crystal  space group  case  method  remark  result  experiment
PbCdS₂  P4/mmm  constrained to the SnCdS₂ lattice  rVV10  -  elastic stiffness constant C33 153.1 GPa; elastic stiffness constant C44 20.40 GPa  -
CoNi3Si4  R3  -  PET-OMAD-S (machine-learned potential)  -  average volume per atom 11 Å^3/atom  -
InGa₂Al₃N₆  Cm  -  DFT (PBE)  -  cell parameter a 11.88 Å; unit-cell parameter b 3.223 Å; c 7.670 Å; mass per unit volume 4.902 g/cm³; average nearest-neighbor distance ⟨d_NN⟩ 1.935 Å; conventional-cell β 104.8 degrees  -
ferroelectric lithium metatantalate  -  -  SevenNet-l3i5+D3(BJ) (machine-learned potential)  -  heat of formation -2.8 eV per atom  formation enthalpy = -1416 kJ/mol (rhombohedral, powder, 298 K, oxide melt solution calorimetry with thermochemical cycle)
WMoO₆  Cmmm  -  r2SCAN meta-GGA  -  average volume per atom 15 Å^3/atom  -
SrCuSb  F4̄3m  -  r2SCAN meta-GGA  doubtful: the gap is so narrow that the bands may be inverted  harmonic mean of the directional hole effective masses 0.111 m₀  -
HfTiN  Cmmm  -3% biaxial strain in the (100) plane, other dimensions held  PET-MAD-S 1.6 (machine-learned potential)  -  energy relative to the unstrained structure 41.67 meV atom⁻¹; mean in-plane stress σ_∥ (positive = tensile) -17.32 GPa  -
PdNiGe  P3m1  -0.8% biaxial strain in the (0001) plane  DFT (PBEsol)  doubtful: it relaxed to a cell whose proportions differ from the given one's by over 8%  DOS within ~0.2 eV of E_F 0.544 states/eV per atom; energy relative to the unstrained structure 0.072 meV atom⁻¹; mean in-plane stress σ_∥ (positive = tensile) -0.351 GPa  -